{"compound": "c-Zr3N4", "space_group": "No. 220", "experiment": "volume 10.94 Å³/atom (diffraction)", "method": "OFR2", "volume per atom [Å³/atom]": 11}
{"compound": "half-Heusler SnPtHf", "method": "r2SCAN+D3", "ΔE_f [eV atom⁻¹]": -1.1}
{"compound": "orthorhombic Cr7C3", "experiment": "volume 9.63 Å³/atom (diffraction)", "method": "r2SCAN-L", "volume per atom [Å³/atom]": 9}
{"compound": "Th3Si2", "space_group": "No. 127", "experiment": "a = 7.84, c = 4.152 Å (x-ray diffraction)", "method": "r2SCAN-L", "a-axis lattice constant [angstrom]": 7.872, "cell length c [angstrom]": 4.169}